With hybrid DFT (HSE06), we obtain for Sn3Ge3SeS3Te2 (#1) a computed energy gap of 0.27 eV. With DD-PBE0, we obtain for YZrNO2 (I212121) (at 8 GPa) a computed energy gap of 3.54 eV. With hybrid DFT (HSE06), we obtain for PdRaCl6 (#166) a computed energy gap of 2.07 eV. With hybrid DFT (HSE06), we obtain for lead metastannate (#12) (remark: doubtful: the k-points may have missed a band edge, or a crossing of bands) a computed energy gap of 3.06 eV. When PbSnO3 (Fd-3m) is measured, the band gap is 2.8 eV (powder, UV-vis diffuse reflectance). With evGW@r2SCAN, we obtain for zinc metagermanate (#148) a computed energy gap of 4.35 eV. Calculations on O (P42/mnm) (at 4 GPa) with M06-SX yield a computed energy gap of 3.07 eV. With TPSS, we obtain for CSi7 (#115) (+3% uniaxial strain parallel to [110]) a computed energy gap of 0.00 eV. With hybrid DFT (HSE06), we obtain for Sc2TeS (P4/mmm) (on the lattice of Sc2TeSe) a computed energy gap of 0.00 eV. Calculations on Co4CuAl5 (R-3m) (+3% biaxial strain in the (0001) plane, other dimensions held) with DFT-PBEsol yield a computed energy gap of 0.00 eV. Calculations on Mg2AuInS4 (Pmm2) with DFT-PBEsol yield a computed energy gap of 0.26 eV. With evGW@r2SCAN, we obtain for SnZrPb2O6 (#25) (remark: doubtful: the step to a band edge, which was taken from another method's bands, may not hold here) a computed energy gap of 3.70 eV. Calculations on ZnHg4SeTe4 (#119) (under biaxial strain of +1% in the (001) plane) with hybrid DFT (HSE06) yield a computed energy gap of 0.22 eV. Calculations on Mg4SrO5 (#12) with mBJ yield a computed energy gap of 5.52 eV. With B3LYP, we obtain for RuAsSe (#4) (under biaxial strain of +2% in the (001) plane) a computed energy gap of 2.11 eV. Calculations on Hf6SnBi2 (P-6) with hybrid DFT (HSE06) yield a computed energy gap of 0.00 eV. With DFT (r2SCAN), we obtain for W3Mo4 (Fmm2) (+1.6% uniaxial strain along [001]) a computed energy gap of 0.00 eV.